Simulation summary

With mBEEF, we obtain for AgAlSeTe [Cc] an electron effective mass m* of 0.16 m0.

Calculations on NaInSe$_2$ [R3m, rhombohedral] with PET-OMat-S (machine-learned potential) yield an E$_{form}$ of -0.78 eV/atom.

Calculations on AuBiOTe [Cmme, orthorhombic] (at p = 1.5 GPa) with r2SCAN (remark: without LO-TO splitting) yield a highest-frequency Γ mode without LO–TO splitting of 375 1/cm.

Calculations on zinc-blende BP ([110], [001] shear strain component = +3%) with PBEsol+D3(BJ) yield an E(ε) − E(0) of 6.170 meV/atom and a τ$_{shear}$ of 5.827 GPa.

Calculations on MgRuCuSn [F$\bar{4}$3m, cubic] with PET-OMat-S (machine-learned potential) yield an E$_{form}$ of -0.05 eV/atom.

With r2SCAN, we obtain for CeCoGe$_3$ [Fmm2, orthorhombic] a volume of 17.8 Å3/atom. Experiment gives CeCoGe3 (I4mm) a volume of 18.34 Å³/atom (diffraction).

With PBEsol, we obtain for WP$_2$ [Cmc2$_1$, orthorhombic] (+2% (100) biaxial strain, out-of-plane dimension fixed) a density of states within about 0.2 eV of the Fermi energy of 0.182 states/eV per atom, an E(ε) − E(0) of 17.78 meV/atom and a mean in-plane normal stress in the tension-positive convention of 9.380 GPa.

Calculations on Ti$_3$Zn$_2$Ga [P4/mmm, tetragonal] ((001) in-plane biaxial strain of +1.5%) with HSE06 yield a density of states within about 0.2 eV of the Fermi energy of 0.688 states/eV per atom, an E(ε) − E(0) of 3.032 meV/atom and a mean in-plane normal stress in the tension-positive convention of 1.822 GPa.

Calculations on K$_2$Li$_2$TiSe$_4$ [C2/m, monoclinic] with PET-OMat-S (machine-learned potential) yield a volume of 23.7 Å3/atom.

Calculations on Mg2GaSi [Amm2] with PBEsol yield a volume of 19.1 Å3/atom.

Calculations on Ti$_5$Ru$_3$ [P4/mmm, tetragonal] with PBEsol yield a K$_0$ of 192 GPa.

With HISS+SOC, we obtain for Ga$_2$AlN$_2$As [Cm, monoclinic] (remark: doubtful) a theoretical E$_{gap}$ of 0.67 eV.

With SevenNet-0 (machine-learned potential), we obtain for ZrAuCu [I4mm, tetragonal] a K$_0$ of 153 GPa.

Calculations on La5ScIn2N2 [I4/mmm] with HISS yield a volume of 25.5 Å3/atom.

Calculations on AuAgBr$_6$ [R$\bar{3}$, rhombohedral] with BEEF-vdW yield a min. optical phonon freq. at Γ (imag. as negative) of 43.20 1/cm.

Calculations on ordered In$_{0.5}$Ga$_{0.5}$S [C2/c, monoclinic] with HSE06 yield a theoretical direct gap E$_g$,dir of 1.154 eV.